Calculated properties

trigonal K3O8V3 (P-3m1), gap: HSE06, wavelength: 589, thickness: 500; r²SCAN+U with independent particles and HSE06's gap, at 589 nm; refractive index n at 589 nm (below the direct band gap) 2.03; optical birefringence at λ = 589 nm (provided ħω is below the direct bandgap) 0.008
tetragonal GaPO4 (gallium(III) phosphate) (I-4); r²SCAN; minimum Grüneisen parameter of zone-center modes above 50 cm⁻¹ -0.16; Grüneisen parameter γ of the highest Γ-point mode 0.04; dω/dP of the highest-frequency Γ-point mode 1.66 cm⁻¹ per GPa; maximum phonon frequency ω_max at the Gamma point (no NAC) 1065 1/cm; pressure derivative of the highest Raman-active phonon frequency 1.66 cm⁻¹ per GPa; bulk modulus K under hydrostatic loading 25 GPa
rock-salt indium mononitride (Fm-3m); r²SCAN; κph,a (300 K, r2SCAN BTE) 14.57 W m-1 K-1; b-axis lattice thermal conductivity at 300 K from the Boltzmann transport equation with r2SCAN 14.57 W m-1 K-1; phonon thermal conductivity along the c axis at 300 K from r2SCAN Boltzmann transport calculations 14.57 W m-1 K-1; MFP below which phonons contribute 50% of κ_lat at 300 K (r²SCAN, BTE) 56.7 nm; Tr(κL)/3 of the isotopically pure material at 300 K (BTE, r2SCAN functional) 14.58 W m-1 K-1; Γ_4ph/Γ_total of heat-carrying phonons at 300 K (r2SCAN, BTE) 9.0 %; vs experiment: InN (P63mc): thermal conductivity 1.2 W/(cm K), thermal conductivity 120 W/(m K) (295 K)
HfTaN (P4/nmm); r²SCAN; E_f -1.3 eV per atom
RbCeCuSe3 (Cmcm); r²SCAN+rVV10; volume 28 Å³ per atom
LiMg2Ag2 (Cmcm), (010) surface; r²SCAN; work function Φ 3.2 eV
orthorhombic CaIn2O4 (calcium indium oxide) (Pnma); HSE; calculated band-gap energy 3.6 eV; vs experiment: band gap 3.88 eV (orthorhombic, powder, diffuse reflectance)
hexagonal InLaPd2 (10-12) (P6_3/mmc); r²SCAN; work function Φ 3.5 eV
tetragonal AlGa4Ir (110) (I4/mcm); r²SCAN; surface energy γ 1.0 J/m²
orthorhombic NbO5Ta (Pnma); r²SCAN; magnetic moment 0.0 μB/atom
tetragonal N5ThY4 (I4/m); r²SCAN; r2SCAN logarithmically averaged phonon energy ħω_log 36.5 meV; λ⟨ω²⟩ (r2SCAN) 470 meV²
orthorhombic AuMgZn (Cmcm); r²SCAN; E_f -0.4 eV per atom
cubic Ag3Pt (Pm-3m); Eliashberg theory (on r²SCAN's linear response, with PBEsol's spin-orbit correction); r2SCAN electronic specific heat coefficient γ, including any spin-orbit correction 3.34 mJ/(mol K²); superconducting transition temperature from anisotropic Eliashberg theory in r2SCAN, including any correction for spin-orbit coupling 0.0 K; electron-phonon mass enhancement parameter λ at the r2SCAN level, after any spin-orbit coupling correction 0.12; isotropic Eliashberg Tc (r2SCAN, SOC-corrected where applicable) 0.0 K; λ × mean-squared phonon energy 23.4 meV²; ω_log (r2SCAN, with any SOC correction) 11.4 meV
orthorhombic Ag3AsSe4 (Pmn2_1); HSE06 with spin-orbit coupling; calculated band-gap energy 0.9 eV
hübnerite (manganese tungsten oxide); r²SCAN+U+rVV10, with HSE06's ε∞; highest zone-centre vibrational frequency including the LO shift 889 1/cm; total hyperbolic bandwidth 618 1/cm
monoclinic Sc3Se2Te2 (C2/m); r²SCAN; E_f -1.7 eV per atom